Computed values

- ScNbSe$_4$ (P$\bar{6}$m2): DFT-LDA mean atomic volume 22 Å³/atom
- B2 AlNi, ε$_{biax}$ = +1.5% in the (111) plane: GGA-PBE mean atomic volume 12 Å³/atom; vs experiment: unstrained AlNi (Pm-3m): volume 11.96 Å³/atom (diffraction)
- Pt$_3$PdGeSi$_3$ (Pm), ε$_{biax}$ = +1.5% in the (100) plane: SevenNet-0 (machine-learned potential) mean atomic volume 16 Å³/atom
- TaTi3Si2Ge2 (Pmmm), +1.5% uniaxial strain along [010]: MACE-MPA-0 (machine-learned potential) mean atomic volume 16 Å³/atom
- TaWC2 (R-3m): MACE-MPA-0 (machine-learned potential) mean atomic volume 11 Å³/atom
- HfSiO$_4$ (Fmmm), ε$_{biax}$ = -1.2% in the (100) plane: MACE-MPA-0 (machine-learned potential) mean atomic volume 24 Å³/atom; vs experiment: unstrained HfSiO4 (I41/amd): volume 10.73 Å³/atom (diffraction)
- AgInBr2 (P-3m1): GGA-PBE mean atomic volume 30 Å³/atom
- Ba$_3$Ag$_2$ (R$\bar{3}$), uniaxial strain ∥ [11$\bar{2}$0]: +1%: MACE-MPA-0 (machine-learned potential) mean atomic volume 42 Å³/atom
- kesterite-type Cu$_2$ZnSnSe$_4$, ε$_{biax}$ = -1.5% in the (001) plane: GGA-PBEsol mean atomic volume 22 Å³/atom; vs experiment: unstrained Cu2ZnSnSe4 (I-42m): volume 22.93 Å³/atom (diffraction)
- FeSbO4 (F222), +0.8% biaxial strain in the (100) plane: r²SCAN mean atomic volume 12 Å³/atom
- TaWO$_4$ (Cmmm): GGA-PBEsol mean atomic volume 11 Å³/atom
- Pb$_2$SSe (P4/nmm): DFT-LDA mean atomic volume 27 Å³/atom
- In$_4$GaP$_3$Sb$_2$ (R3m), ε$_{biax}$ = -4.5% in the (11$\bar{2}$0) plane: GGA-PBEsol mean atomic volume 26 Å³/atom
- SrIn$_2$As$_2$ (P6$_3$/mmc): r²SCAN mean atomic volume 29 Å³/atom
- InGaAlN$_3$ (P3m1), uniaxial strain ∥ [11$\bar{2}$0]: +2.4%: SevenNet-l3i5 (machine-learned potential) mean atomic volume 13 Å³/atom
- Ga2AlP3 (P3m1), +1.2% biaxial strain in the (0001) plane: GGA-PBEsol mean atomic volume 21 Å³/atom